Calculated properties

Task: estimate the DFT-LDA result for HfZr2VN4 (Pmm2) (spins ferromagnetic).
Answer: density of states within about 0.4 eV of the Fermi level 0.504 states/eV per atom, spin polarisation near the Fermi level 13.33 % and largest spin moment on one atom 0.622 μB

Task: estimate the DFT (PBE) result for cubic barium titanate (Pm-3m).
Answer: lowest optical phonon at the zone centre (negative if imaginary) -246.7 cm⁻¹

Task: estimate the r2SCAN meta-GGA result for strontium selenogallate (Cccm) (+2.4% biaxial strain in the (010) plane).
Answer: volume 28.2 Å³/atom

Q: What does PET-OMat-S (machine-learned potential) give for Au2NiIn (Pmmm)?
A: The formation energy is -0.09 eV/atom.

Task: estimate the DFT (PBE) result for KScO2 (R-3m) (-0.8% biaxial strain in the (0001) plane).
Answer: lattice constant a 3.222 Å, lattice constant c 18.53 Å, density 3.469 g/cm³, mean distance to the nearest neighbour 2.302 Å, shortest distance from K to its first shell of neighbours 2.723 Å and longest distance from K to its first shell of neighbours 2.723 Å
As measured, unstrained KScO2 (α-NaFeO2 type, R-3m) has a = 3.22, c = 18.3 Å (powder) and a density of 3.46 g/cm³ (powder).

Q: What does DFT (PBE) give for iron (I4/mmm) (-1.5% biaxial strain in the (001) plane)?
A: The volume is 10.7 Å³/atom.
In experiments on unstrained Fe (Im-3m), the volume is 11.70 Å³/atom (8 K, diffraction).

Q: What does HSE06 hybrid DFT give for Pb3HfTi2O9 (Cmmm)?
A: The calculated smallest direct gap is 3.350 eV.

Task: estimate the PBE+U result for RbZnCoF6 (Imma).
Answer: formation energy -2.58 eV/atom

Q: What does WC give for Co3NiSi4 (R3) (-2% biaxial strain in the (0001) plane)?
A: The density of states within about 0.2 eV of the Fermi level is 0.396 states/eV per atom.

Task: estimate the B3PW91 result for CsPbI2Br perovskite (P4/mmm).
Answer: calculated band gap 2.37 eV

Task: estimate the DFT (PBE) result for magnesium selenate (Cmcm) (-1.5% biaxial strain in the (001) plane).
Answer: lattice constant a 5.417 Å, lattice constant b 8.217 Å, lattice constant c 6.752 Å, density 3.697 g/cm³, mean distance to the nearest neighbour 1.725 Å and shortest distance from Mg to its first shell of neighbours 2.033 Å

Task: estimate the SevenNet-l3i5 (machine-learned potential) result for SnGe2SiO8 (Pmmm).
Answer: lowest optical phonon at the zone centre (negative if imaginary) 102.1 cm⁻¹